rVV10 run on Pt₄S₂Se₅Te (space group P3m1), under biaxial strain of +0.5% in the (0001) plane finished: frequency of the lowest Γ-point optical mode (negative values denote imaginary frequencies) = 23.02 cm-1
RS-DDH run on cadmium mercury sulfide Cd₅Hg₃S₈ (space group P3m1) finished: calculated lowest direct bandgap = 1.278 eV
SG4 run on titanium platinum oxide TiPtO₄ (space group I4₁md) finished: volume = 10.7 Å3/atom
LDA run on ZnAl4Sb4S (space group R3m) finished: volume = 26.5 Å3/atom
r²SCAN run on tetragonal Ag₂CdI₄ (space group I4̄2m), under biaxial strain of -1.2% in the (100) plane finished: static dielectric constant κ = 6.4
LDA run on Ti-Ni-Pd compound Ti₂NiPd (space group P4mm) finished: density of states N(E) averaged over approximately E_F ± 0.2 eV = 1.069 states/eV per atom, average electron speed at the Fermi level = 2.337 10⁵ m/s
LDA run on hafnium zinc aluminum silicide Hf₃ZnAl₃Si₂ (space group P6̄2m) finished: ΔE_f = -0.51 eV per atom
PBEsol run on zirconium tantalum nitride Zr₂TaN₃ (space group C2/m) finished: calculated energy band gap = 0.00 eV
DD-r²SCANH run on hafnium zirconium oxide HfZrO₄ (space group I4̄m2), at a pressure of 5 GPa finished: calculated lowest direct bandgap = 7.012 eV
LDA run on calcium indium oxide CaIn₂O₄ (space group Fd3̄m) (remark: doubtful: it includes the strain energy of another functional's geometry) finished: ΔE_f = -2.30 eV per atom
PET-OMat-S (machine-learned potential) run on Co-Fe compound Co₂Fe₃ (space group C2/m), under biaxial strain of +1.2% in the (001) plane finished: strain energy = 3.653 meV/atom, mean in-plane stress (negative in compression) = 4.191 GPa
SOGGA11-X run on rubidium mercury scandium fluoride RbHgScF₆ (space group P312), uniaxial [112̄0] strain of +2.4%, laterally clamped finished: calculated energy band gap = 7.68 eV
r²SCAN run on magnesium zinc indium oxide MgZn₂In₂O₆ (space group R3m), under biaxial strain of -1% in the (112̄0) plane finished: static dielectric constant κ = 12.0
r²SCAN run on zinc-blende AlP (space group F-43m), +4.5% shear strain between [110] and [001] (remark: without LO-TO splitting) finished: highest-frequency Γ mode without LO–TO splitting = 446 cm-1 [measured: unstrained AlP (zincblende, F-43m): zone-centre TO phonon = 439.4 cm⁻¹ (single crystal)]
PBEsol run on SrMgAgAl2 (space group Imm2), on the lattice of SrMgInAl2 finished: EPC constant λ = 0.387, mean free path of electrons at 300 K = 8.580 nm
PBEsol run on Ta3NbAsN3 (space group Cm) finished: volume = 12.2 Å3/atom
HSE06 run on In₃P₂Sb (space group Imm2) finished: calculated energy band gap = 0.60 eV
r²SCAN run on potassium lithium thorium oxide K₂Li₂ThO₄ (space group C2/m) finished: density ρ = 4.492 g/cm3, mean nearest-neighbour distance = 2.174 Å, cell parameter a = 12.19 Å, lattice parameter b = 3.634 Å, c = 8.729 Å, conventional unit cell angle β = 132.1 deg
HSE06 run on YRhIn2 (space group Cmcm), +1.6% biaxial strain in the (100) plane finished: volume = 21.8 Å3/atom
r²SCAN+rVV10 run on TaMoS₃Te (space group P3m1) (remark: doubtful: a missing or small moment may come from starting with too little spin, or none) finished: net magnetic moment μ = 0.00 μ_B/atom
r²SCAN+SOC run on W-V compound WV (space group Fd3̄m) finished: density of states N(E) averaged over approximately E_F ± 0.2 eV = 0.924 states/eV per atom
PBEsol run on Ru-Ni-Al compound RuNi₄Al₅ (space group P4/mmm) finished: bulk modulus K = 180 GPa
PBEsol run on calcium tin telluride Ca₂SnTe₃ (space group Immm), +2% uniaxial strain parallel to [010] finished: frequency of the lowest Γ-point optical mode (negative values denote imaginary frequencies) = 31.12 cm-1
PBEsol run on W-Hg compound W₈Hg (space group I4/mmm) finished: density of states N(E) averaged over approximately E_F ± 0.2 eV = 0.759 states/eV per atom, arithmetic mean of the Voigt and Reuss shear moduli = 86.47 GPa, polycrystalline Young's modulus (Hill) = 235.1 GPa, C11 = 331.4 GPa, C12 = 279.3 GPa, C13 = 207.1 GPa
Tersoff (force field) run on Ge (space group P43212) finished: volume = 21.8 Å3/atom [measured: volume = 20.45 Å³/atom (diffraction)]
r²SCAN+D4 run on potassium rubidium silver antimonide KRb₃Ag₂Sb₂ (space group Pm) (remark: doubtful: it includes the strain energy of another functional's geometry) finished: ΔE_f = -0.45 eV per atom
HSE06 run on Pd-Cu-In compound Pd₄CuIn (space group P3m1) finished: calculated energy band gap = 0.00 eV
PBEsol run on In₄PAs₂Sb (space group P4̄m2) finished: C44 = 32.51 GPa, ν (Hill average) = 0.301, empirically predicted hardness H_V = 3.735 GPa, speed of sound (longitudinal, polycrystalline) = 3.995 km s⁻¹, transverse sound velocity v_t of the polycrystalline aggregate = 2.131 km s⁻¹, θ_D^el = 230.6 K
HSE06 run on Sr2CaSnTe3Se (space group Pm) (remark: doubtful: it includes the strain energy of another functional's geometry) finished: ΔH_mix relative to Sr₂CaSnTe₄ (P2/m) and Sr₂CaSnSe₄ (P2/m) = 11.33 meV/atom
B1WC run on Mg₂Ga₂Se₃Te₂ (space group P3̄m1) finished: calculated energy band gap = 1.86 eV
r²SCAN run on B1 TiC finished: cell parameter a = 4.328 Å, density ρ = 4.907 g/cm3, mean nearest-neighbour distance = 2.164 Å [measured: a = 4.324 Å (X-ray diffraction), density = 4.9 g/cm³ (cubic)]
r²SCAN+rVV10 run on Rb₂ZnGeSe₄ (space group I4̄2m), biaxially strained by -3% in the (100) plane, cell otherwise fixed finished: strain energy = 13.06 meV/atom, mean in-plane stress (negative in compression) = -2.713 GPa